{"compound": "Al3Ga5N7Sb", "space_group": "#156", "method": "MACE-MPA-0 (machine-learned potential)", "minimum optical phonon frequency ω_min at the Γ point (imaginary modes negative) [1/cm]": 37.72}
{"compound": "Zn2CdMgO4", "space_group": "#156", "method": "r2SCAN+D3(BJ)", "volume per atom [Å^3/atom]": 13}
{"compound": "Zn4MgS3Te2", "space_group": "#119", "method": "rSCAN", "calculated direct gap E_g,dir [eV]": 1.851}
{"compound": "InNaTe2", "space_group": "#122", "method": "TASK", "hole conductivity effective mass (directional harmonic mean) [m₀]": 0.627}
{"compound": "MoNb2Sc", "space_group": "#71", "method": "PET-MAD-S 1.6 (machine-learned potential)", "minimum optical phonon frequency ω_min at the Γ point (imaginary modes negative) [1/cm]": 146.4}
{"compound": "Bi3InTl3Ba4As", "space_group": "#8", "method": "DFT-HSE06", "calculated band gap E_g [eV]": 0.9}
{"compound": "SnNbBa2O6", "space_group": "#123", "method": "DFT-HSE06", "E_form [eV atom⁻¹]": -2.6}
{"compound": "VMoTaO6", "space_group": "P42nm", "method": "r2SCAN+rVV10", "remark": "not the ground state; doubtful: it includes the strain energy of another functional's geometry", "E_form [eV atom⁻¹]": -2.7}
{"compound": "ScRuCoIn", "space_group": "F-43m", "method": "DFT-PBEsol", "average DOS within approximately ±0.2 eV of the Fermi level [states/eV per atom]": 1.197, "average band velocity magnitude at E_F [10⁵ m/s]": 2.373, "Hill-averaged shear modulus G_H [GPa]": 65.56, "isotropic Young's modulus in the Voigt–Reuss–Hill (VRH) scheme [GPa]": 173.1, "elastic stiffness c11 [GPa]": 228.6, "elastic stiffness c12 [GPa]": 125.9}
{"compound": "Al2Ga2Sr2TeS7", "space_group": "#8", "system": "+2.4% axial strain along [100] at fixed cross-section", "method": "r2SCAN0", "calculated direct gap E_g,dir [eV]": 4.712}
{"compound": "YSr2", "space_group": "#139", "system": "in the Sr2Ca lattice", "method": "OFR2", "remark": "doubtful", "average DOS within approximately ±0.2 eV of the Fermi level [states/eV per atom]": 2.211}
{"compound": "C49-TiSi2", "system": "uniaxial [001] strain of +3%", "method": "DFT-r2SCAN", "length of lattice vector a [Å]": 3.496, "lattice constant b [Å]": 13.45, "unit-cell edge length c [Å]": 3.672, "ρ_calc [g/cm^3]": 4.004, "average nearest-neighbor distance ⟨d_NN⟩ [Å]": 2.515, "distance from silicon to the closest atom in its first coordination shell [Å]": 2.402, "experimental value": "TiSi2 (Cmcm): a = 3.55, b = 13.49, c = 3.55 Å (film, X-ray diffraction, on the paper's own axes); unstrained TiSi2 (C49, Cmcm): density = 3.85 g/cm³ (X-ray)"}
{"compound": "Ca2Zr3O8", "space_group": "C2/m", "method": "DFT-r2SCAN", "volume per atom [Å^3/atom]": 14}
{"compound": "WSnS4", "space_group": "#187", "method": "r2SCAN+D3(BJ)", "E_form [eV atom⁻¹]": -0.5}
{"compound": "SnPb5S4Se2", "space_group": "#164", "method": "DFT-PBEsol", "remark": "without LO-TO splitting", "highest optical phonon frequency at Γ [1/cm]": 225}
{"compound": "HfZrCSi", "space_group": "Pmn21", "method": "DFT-HSE06", "remark": "doubtful: it includes the strain energy of another functional's geometry", "E_form [eV atom⁻¹]": -0.5}
{"compound": "Ni5Mo", "space_group": "#65", "method": "DFT-PBEsol", "volume per atom [Å^3/atom]": 11}
{"compound": "TaGaO4", "space_group": "#65", "method": "DFT-PBEsol", "hole conductivity effective mass (directional harmonic mean) [m₀]": 1.756, "Hill-averaged shear modulus G_H [GPa]": 101.5, "isotropic Young's modulus in the Voigt–Reuss–Hill (VRH) scheme [GPa]": 261.5, "Hill-averaged Poisson ratio": 0.288, "longitudinal wave velocity of the polycrystalline aggregate [km/s]": 6.539}
{"compound": "Sr3Na3AsSb2", "space_group": "#189", "system": "pressurized to 4.5 GPa", "method": "DFT-PBEsol", "remark": "doubtful", "ε(0)": 15}
{"compound": "Li2InGaSe4", "space_group": "I-42m", "method": "DFT-HSE06", "E_form [eV atom⁻¹]": -1.0}
{"compound": "Al4NSb3", "space_group": "#121", "method": "DFT-HSE06", "calculated band gap E_g [eV]": 0.6}
{"compound": "Li2O", "space_group": "#136", "system": "biaxial ε_∥ = +2%, (001) plane", "method": "DFT-PBEsol", "minimum optical phonon frequency ω_min at the Γ point (imaginary modes negative) [1/cm]": 157.9, "lattice contribution to the thermal conductivity normal to the c axis at 300 K [W/m·K]": 14.71, "κ_L along the c axis at 300 K [W/m·K]": 26.77}
{"compound": "Mg3Cd5Se4Te4", "space_group": "#160", "method": "MACE-MPA-0 (machine-learned potential)", "E_form [eV atom⁻¹]": -0.7}
{"compound": "BaF2", "space_group": "P63/mmc", "method": "BLYP", "calculated band gap E_g [eV]": 6.0, "experimental value": "BaF2 (Fm-3m): band gap = 10.6 eV"}